Sn4Ni4Ta3 in I-42m, #121 by r²SCAN => modulus of rigidity (G) 61 GPa, modulus of elasticity in tension 160 GPa
Zn2Y2O5 in Pna2_1, #33 by r²SCAN => magnetic moment per atom 0.00 μ_B/atom
Ni2Y in Fd-3m, #227 by r²SCAN => bulk modulus K 129 GPa
magnesium boron nitride (Mg3BN3) in P6_3/mmc, #194 by diffusion Monte Carlo on cohesion (with LDA's fixed nodes, against r2SCAN) => ΔE_coh (DMC − DFT) -0.06 eV/atom
Ga14Cu6Ni12Sc6Ge in Pm-3, #200 by r²SCAN => magnetic moment per atom 0.00 μ_B/atom
MnMo in Fd-3m, #227, (1 1 1) face by GGA-PBEsol => γ_surf 3.30 J m-2
beta-tin monosulfide by HSE => calculated lowest direct bandgap 1.11 eV [expt.: SnS (alpha-SnS, orthorhombic Pnma): smallest direct gap 1.39 eV (single crystal, 27 K, spectroscopic ellipsometry)]
Ga2Mg2PN5 in P1, #1 by r2SCAN+rVV10 => crystallographic density D_x 4.35 g/cm3, decomposition energy (negative if stable) 17 meV/atom, cohesive energy 4.70 eV/atom
CrCoF7 in C2/m, #12 by the RPA on the spins' coupling (on r2SCAN+U's orbitals) => RPA energy gain of ferromagnetic over antiparallel alignment -39 meV per magnetic atom
theta-alumina, non-spin-polarized by r2SCAN+rVV10 => crystallographic density D_x 3.63 g/cm3, cohesive energy 6.55 eV/atom [expt.: Al2O3 (phase not stated): cohesive energy 6.33 eV per atom (atomization enthalpy at 298 K, from measured heats, thermochemical cycle); Al2O3 (θ, monoclinic, C2/m): density 3.56 g/cm³]
MgB2C2 in Pbcn by r2SCAN+rVV10 => crystallographic density D_x 2.46 g/cm3, decomposition energy (negative if stable) 22 meV/atom, cohesive energy 6.17 eV/atom
ScRhW3O12 in R-3 by r²SCAN => atomic volume 18.4 Å3/atom
MnMo3 in Pm-3n, #223, (2 2 1) face by r²SCAN => γ_surf 3.01 J m-2
calcium pyroantimonate (Ca2Sb2O7) in Imma, #74 by HSE => calculated E_g 3.78 eV [expt.: optical gap 4.5 eV (from a Tauc plot, at an unstated temperature, by diffuse reflectance, on a powder)]
InCr2Ti in Pmma, #51 by r²SCAN => formation energy per atom -0.04 eV/atom
ZrSc4N2 in P6_3/mmc, #194 by r²SCAN => formation energy per atom -1.24 eV/atom
Y2FeS4 in Cmc21 by r2SCAN+rVV10 => atomic volume 20.6 Å3/atom
Si2CO6 in C2/c, #15 by r2SCAN+rVV10 => crystallographic density D_x 2.46 g/cm3, decomposition energy (negative if stable) 35 meV/atom, cohesive energy 6.29 eV/atom
GaPtBiSe4 in Pnma, #62, non-spin-polarized by r2SCAN+rVV10 => atomic volume 25.6 Å3/atom
Cd3Na2S6 in P-4m2, #115 by r2SCAN+rVV10 => magnetic moment per atom 0.00 μ_B/atom
NiV3Sb5 in C2/m, #12 by r2SCAN+rVV10 => crystallographic density D_x 7.48 g/cm3, decomposition energy (negative if stable) 173 meV/atom, cohesive energy 3.83 eV/atom, N(E_F) 0.48 per eV per atom
CoMn3Si4 in R3, #146, (0001) face by r²SCAN => γ_surf 1.98 J m-2
spinel ZnY2Se4 by r2SCAN+rVV10 => formation energy per atom -1.75 eV/atom
HfNiCuO4 in P4_122, #91 by r2SCAN+U => formation energy per atom -2.10 eV/atom